Formula & Symmetry & Case & Functional & Remark & Result & experiment \\
\hline
bismuth oxyselenide (Bi$_{2}$O$_{2}$Se) & I4/mmm & - & MACE-MPA-0 (machine-learned potential) & - & enthalpy of formation -1.10 eV/atom & formation enthalpy = -437.7 kJ/mol (298 K, temperature dependence of measured decomposition pressure) \\
In2GaSb3 & P3m1 & (11-20) surface, 4.5 Å film & PET-OMat-S (machine-learned potential) & - & specific surface energy 0.30 J/m2 & - \\
Cd8Se3STe4 & P3m1 & - & DFT-PBE & doubtful: the gap is so narrow that the bands may be inverted & electron band mass 0.05 m₀ & - \\
CoCu$_{2}$(0 0 1) surface & I4/mmm & t$_{film}$ = 5.5 Å & DFT-PBEsol & - & DOS near E$_{F}$ (about ±0.2 eV) 0.889 states/eV per atom; spin polarisation near the Fermi level -61.30 %; max. atomic spin moment m$_{s}$ 1.677 μ_B & - \\
SnGeSi & P3m1 & V$_{Sn}^{0}$ (next to 4 Ge), pure-element reservoirs, 24-atom supercell & WC & doubtful: it includes the strain energy of another functional's geometry & E$_{f}$ 2.33 eV & - \\
NbWS$_{2}$Se$_{2}$ & P-6m2 & W$_{Nb}^{0}$, supercell size: 24 atoms & GFN1-xTB (tight binding) & - & DOS near E$_{F}$ (about ±0.4 eV) 0.417 states/eV per atom & - \\
Ge3H & - & sheet, with Br for the outermost H & DFT-PBEsol & - & E$_{vac}$ − E$_{CBM}$ 5.20 eV & - \\
rhodium (Rh) & - & thin (311)-oriented layer, ca. 11 Å thick, outermost rhodium exchanged for platinum & DFT-PBE & - & electron work function 5.30 eV & - \\
S4VW & P-6m2 & Nb_W, site fraction 1/4 & MACE-MPA-0 (machine-learned potential) & doubtful: it includes the strain energy of another functional's geometry & substitutional energy -0.48 eV & - \\
MgSn2Br6 & P-31m & (10-10) surface, 18.5 Å film & DFT-PBEsol & - & computed lowest direct bandgap 2.006 eV & - \\
Sn$_{2}$S$_{3}$Se & Cm & 2D slab, 3-layer & r²SCAN+D3(BJ) & - & reciprocal of the direction-averaged inverse hole effective mass 0.477 m₀ & - \\
Cr2C & P-3m1 & - & DFT-PBEsol & - & volume 9.5 Å3/atom & - \\
YScO3 & P21/m & (010) surface, 7.5 Å film & DFT-PBEsol & - & specific surface energy 1.20 J/m2 & - \\
WMo$_{4}$C$_{5}$(0 1 0) surface & Amm2 & t$_{film}$ = 21.7 Å & DFT-PBEsol & - & electron work function 4.32 eV & - \\
Pt$_{3}$Se$_{4}$Te$_{2}$ & C2/m & - & DFT-PBE & - & minimum nearest-neighbour distance 2.550 Å & - \\
cubic dititanium carbide(0 0 1) surface & - & t$_{film}$ = 8.5 Å & DFT-PBEsol & - & mean nearest-neighbor separation 2.071 Å; film thickness t from the outermost nuclear positions 6.569 Å; minimum nearest-neighbour distance 2.061 Å & - \\
YPtCd & I4mm & Pt$_{Cd}^{0}$, supercell size: 27 atoms & DFT-PBEsol & - & DOS near E$_{F}$ (about ±0.4 eV) 0.375 states/eV per atom & - \\
Mg3Cd & P63/mmc & (0001) surface, 12.7 Å film & revPBE+D3(BJ) & - & electron work function 4.00 eV & - \\
aluminum selenide (Al$_{2}$Se$_{3}$) & R3 & P$_{Se}$ (site 2 of 4), 1 of 24 replaced & RPBE & - & M$_{tot}$ per cell 0.999 μ_B; max. atomic spin moment m$_{s}$ 0.052 μ_B & - \\
Pd & Fm-3m & (001) surface, 5.9 Å film & rVV10 & - & DOS near E$_{F}$ (about ±0.2 eV) 2.236 states/eV per atom & - \\
TiVO$_{3}$ & R3c & - & revPBE & - & max. atomic spin moment m$_{s}$ 1.693 μ_B & - \\
chalcopyrite copper gallium diselenide & - & - & DFT (LDA) & doubtful: it includes the strain energy of another functional's geometry & enthalpy of formation -0.44 eV/atom & formation enthalpy = -316.6 kJ/mol \\
Ta$_{3}$Nb$_{2}$C$_{5}$ & Cm & - & DFT-PBEsol & - & average distance d$_{avg}$ from Nb to the 6 nearest atoms 2.263 Å & - \\
W$_{4}$Mo(0001) surface & R-3m & t$_{film}$ = 13.6 Å & DFT-PBEsol & - & specific surface energy 3.87 J/m2 & - \\